Simulation summary

According to PET-OMat-S+D3(BJ) (machine-learned potential), a neutral copper-on-lithium antisite in Cu2LiRbTe2 (P-3m1) (24-atom simulation cell, with respect to the elemental phases) has a formation energy of 1.92 eV.

At the LDA level, a nanosheet of Ge4Te3Se shows a formation energy of 0.04 eV/atom.

At the PBE level, KSb(010) (P2_1/c) (film 14.2 angstroms in thickness) shows a work function of 3.14 eV.

According to PBE0, zinc-blende CdSe (F-43m) has a computed band gap of 1.90 eV. In the lab, it shows a band gap of 1.7 eV (zincblende, 300 K).

According to HSE06@PBE, the (11-20) surface of HgZn2Te3 (P3m1) (8.8 Å film) has a computed band gap of 2.03 eV.

According to PBEsol, aluminum at the silicon position (site 2 of 2) in Pd2Si (palladium silicide) (P31m) (sublattice concentration 1/9) has a substitution energy of 0.21 eV.

According to HSE03, a nanosheet of Ge2SSe has an electron affinity of 3.13 eV.

At the HSE06 level, a sheet of graphite (C) (P63/mmc) (4 layers) (remark: doubtful: the step to a band edge, which was taken from another method's bands, may not hold here) shows a computed band gap of 0.00 eV. Experiment gives C (P63/mmc) a band gap of 0.0 eV (film, 1 layer, electrical transport in field-effect transistors).

According to r²SCAN, nitrogen at the oxygen position in tetragonal strontium tungstate (12.5% N-doped) has a net spin moment of the cell of 1 μB and a largest spin moment on one atom of 0.534 μB.

At the MACE-MPA-0 (machine-learned potential) level, zincblende aluminum phosphide (F-43m) shows a volume of 20.7 Å³/atom.

At the r²SCAN level, the (010) surface of Ge2BiSbTe5 (Cm) (12.1 Å film) shows a mean distance to the nearest neighbour of 2.793 Å, a distance between the film's outermost nuclei of 9.757 Å and a shortest distance between two atoms of 2.719 Å.

According to PBE, Mo2W(001) (Fmmm) (film 20.0 angstroms in thickness) (remark: doubtful: it includes the strain energy of another functional's geometry) has a surface energy of 2.81 J/m2.

According to HSE06@PBE, a (001) slab of ZrS2 (zirconium disulfide) (P2_1/c) (film 12.4 angstroms in thickness) has a computed band gap of 2.02 eV. Experiment gives bulk ZrS2 (C6, P-3m1) a band gap of 1.68 eV (indirect).

According to PBEsol, the (111) surface of Ag (Fm-3m) (18.7 Å film) has a work function of 4.55 eV. Measurements on it find a work function of 4.6 eV (fcc, (111) face, 300 K, UPS secondary electron cutoff).

According to r²SCAN, diamond cubic Si (Fd-3m) has a volume of 20.2 Å³/atom. In experiments on it, the volume is 20.02 Å³/atom (diffraction).

At the PBE level, Hf2SrBaO6 (I-42m) shows a computed band gap of 3.97 eV.